[r²SCAN] Ba2Hf6N9 [P-1], no spin: computed electronic band gap = 0.00 eV
[r²SCAN] BiPO4 [No. 141]: bulk modulus B0 = 129 GPa; vs experiment: BiPO4 (monazite-type monoclinic (phase II), P21/c): bulk modulus 101 GPa (300 K, high-pressure powder XRD)
[r2SCAN, against HSE06's band edges] TaLa3Se3S4 [No. 173], point defect Ca_La: EC − ED = 1.68 eV, acceptor charge transition level referenced to the VBM = 0.39 eV, deepest defect level measured from the nearest band edge = 0.39 eV, acceptor-related emission peak energy = 1.24 eV, classical carrier capture barrier ΔEb = 1.00 eV
[r²SCAN] NiWTi2 [No. 225]: volume per atom = 14.5 Å^3/atom
[HSE06] GaAgSi3H2Br3 [No. 12], carriers: holes (remark: or more): mh* in the heaviest direction (HSE06) = 50 m0
[r²SCAN] ZrCoAl5 [P4/mmm]: bulk modulus B0 = 121 GPa
[r2SCAN+rVV10] Sr10Sb2Te7 [No. 119]: bulk modulus B0 = 35 GPa
[r2SCAN+rVV10] AgZnGaTe3 [Cm]: computed smallest valence-to-conduction band separation at the same k-point = 0.51 eV
[r²SCAN] Ca5Ir2ICl [I4/mcm]: ΔEf = -0.98 eV atom⁻¹
[G0W0 with spin-orbit coupling] AlZn2AgSe4 [No. 121]: computed electronic band gap = 2.44 eV
[r2SCAN+U] AlMn2CuO6 [No. 15]: density = 4.59 g cm⁻³
[r²SCAN] Li4Cd2P2Se [P-3m1]: density = 3.87 g cm⁻³, decomposition energy (negative if stable) = 34 meV/atom, cohesive energy per atom = 2.80 eV atom⁻¹
[r²SCAN] Mn23B2C4 [No. 44] (remark: the magnetic order is undecided): highest magnetic moment on any atom = 3.57 μ_B, magnetization = 0.02 T, spin polarization ratio at the Fermi energy (absolute value) = 1 %
[HSE06, as a correction to r2SCAN+rVV10] BiV4O20As3 [No. 81], (001)-oriented surface (remark: the crystal distorts in a learned potential): HSE06 ionization potential = 9.68 eV, depth of the HSE06 conduction band edge below the vacuum level at the most stable surface = 7.07 eV
[r²SCAN] ordered Ta1.5Nb0.5Ni [No. 65], (001)-oriented surface, no spin: specific surface energy = 2.70 J/m2
[RPBE] Pd10NiBi5Te7 [No. 8], (11-1)-oriented surface: O adsorption energy (RPBE) = 1.67 eV, RPBE adsorption energy of OH = 0.63 eV, difference in adsorption energy (O minus OH) calculated with the RPBE functional = 1.04 eV